Simulation summary

HSE06 run on Mo₁₃O₃₃ (space group C2) finished: computed band-gap energy = 0.0 eV
r²SCAN+rVV10 run on Ta₃Ir₅ (space group Cmmm) finished: maximum magnetic moment on an individual atom = 0.21 μB, volume magnetization μ0M = 0.00 T, unsigned degree of spin polarisation at EF = 0.00 %, E(lowest non-FM order) − E(FM) = -9 meV per magnetic atom
r²SCAN+rVV10 run on sodalite-type Ca₄Al₆O₁₂S (space group I4̄3m) finished: computed band-gap energy = 4.2 eV
r²SCAN+rVV10 run on chalcopyrite ZnSiAs₂ (space group I4̄2d) finished: lattice thermal conductivity κa at 300 K from r2SCAN BTE calculations = 23.52 W/(m K), lattice thermal cond. κ_latt ∥ b (T = 300 K, r2SCAN, Boltzmann eq.) = 23.52 W/(m K), phonon thermal conductivity along the c axis at 300 K from r2SCAN Boltzmann transport calculations = 21.30 W/(m K), phonon mean free path at 50% cumulative lattice thermal conductivity at 300 K (BTE, r2SCAN) = 267.3 nm, average lattice thermal conductivity κL at 300 K without isotope scattering (Boltzmann transport equation, r2SCAN) = 23.72 W/(m K), four-phonon scattering fraction for heat-carrying modes at 300 K from the Boltzmann transport equation with r2SCAN = 10.2 %; vs experiment: thermal conductivity 14 W/(m K) (300 K), thermal conductivity 14 W/(m K) (298 K)